DFT results

According to r²SCAN+U, Fe8MnZn3O16 [P-4m2] has a crystallographic density Dx of 5.21 g cm⁻³ and an E_hull (compound itself excluded from the hull) of 0 meV/atom. According to HSE06, AlGeO3 [P-31m] has a Heyd–Scuseria–Ernzerhof (HSE06) bulk modulus B of 147.5 GPa, a shear modulus calculated with the HSE06 hybrid functional of 78 GPa and an E (HSE06) of 200 GPa. According to r²SCAN+U, NiSrF4 (0 1 0) [Cmc2_1] has a surface formation energy of 0.45 J/m2. At the PBEsol+DMFT at 600 K with a fixed double counting level, GaCo4Fe3 [P4/mmm] shows a magnetic-ion character at the poorer band edge in DMFT, set to 0 if gapless or if a wide band determines the gap of 0.00 % and an average long-lived magnetic moment of the Fe atoms from DMFT of 2.48 μ_B. At the PBEsol+DMFT at 600 K with a fixed double counting, paramagnetic level, MnVP [Pnma] shows a DMFT bandgap Eg in the PM phase of 0.0 eV, a DFT+DMFT mass enhancement factor of 2.64, a γ per formula unit (DMFT) of 34.5 mJ/(mol K²), a largest instantaneous local magnetic moment along one axis from DMFT of 2.23 μ_B and a long-lived local magnetic moment (DMFT) of 1.25 μ_B. At the r2SCAN level, Co5Ge [Cmmm] shows a maximum magnetic moment on an individual atom of 1.82 μ_B, a saturation magnetization of 1.46 T, an absolute DOS spin polarization at EF of 44 % and an energy advantage of parallel spin alignment over the best alternative arrangement of 117 meV per magnetic atom. At the r²SCAN+rVV10 level, chalcopyrite-type zinc germanium diphosphide (0 0 1) shows a surface formation energy of 1.15 J/m2. At the r²SCAN+rVV10 level, SmHfF7 [P21] shows a cell volume per atom of 15.6 Å3/atom. According to r²SCAN+DMFT at 600 K, MnW2B2 [P4/mbm] (double counting: following, bands: r2scan, kelvin: 600) has a magnetic-ion character at the poorer band edge in DMFT, set to 0 if gapless or if a wide band determines the gap of 0.00 %. At the PBEsol level, beta-AuTi3 (3 1 0) [Pm-3n] shows a surface formation energy of 2.37 J/m2. According to r²SCAN+rVV10, BaSeF (2 0 1) [Cmce] has a surface formation energy of 0.56 J/m2. According to r2SCAN, a (20-21)-oriented surface of epsilon carbide (Fe3C) has a vacuum work function of 4.18 eV. According to LAK, hexagonal diamond elemental silicon [P6_3/mmc] has a cell volume per atom of 20.4 Å3/atom. As measured, Si (Fd-3m) has a volume of 20.02 Å³/atom (300 K, diffraction). At the r2SCAN level, MoTiB [Cmcm] shows an elastic shear modulus of 131 GPa and a Young's modulus E of 331 GPa. At the r2SCAN level, the (100) surface of MnTiO3 [Pnma] shows a surface formation energy of 1.24 J/m2. At the optB86b-vdW level, AlYC [Cmcm] shows a ΔEf of -0.51 eV atom⁻¹. According to spin-polarised G₀W₀@r²SCAN, CuMnO2 [C2/m] has a r²SCAN-based G₀W₀ offset of the lowest unoccupied d level above the conduction band edge of 0.00 eV. According to r²SCAN+rVV10, ZrSe2S [P2_1/m] has a bulk modulus B of 41 GPa. At the r²SCAN+rVV10 level, ScSbS4 [I-4] shows a magnetization M of 0.00 Bohr magnetons per atom. At the PBEsol+DMFT at 600 K level, LiV2N3 [C2/m] shows a magnetic-ion character at the poorer band edge in DMFT, set to 0 if gapless or if a wide band determines the gap of 0.00 %. According to r2SCAN, Mn3V2Ti3 [R3m] (remark: the magnetic order is undecided) has a magnetization M of 0.00 Bohr magnetons per atom. At the r²SCAN+U level, Gd2Mo2O7 [I41/a] shows a magnetization M of 1.64 Bohr magnetons per atom. Experiment gives Gd2Mo2O7 (cubic pyrochlore, Fd-3m) a saturation moment per atom of 1.436 μB (powder, 2.5 K, magnetisation). At the r2SCAN level, ZrCu2Li2Se4 [I-42m] shows an elastic shear modulus of 14 GPa and a Young's modulus E of 37 GPa. According to r²SCAN+U with independent particles and HSE06's gap, TiTaO4 [I41md] (gap: HSE06, wavelength: 589, thickness: 500) has an absorption coefficient at 589 nm of 0.03 per μm, a theoretical maximum solar cell efficiency for a film 500 nm thick of 12.5 % and an IPA optical dielectric constant of 5.03.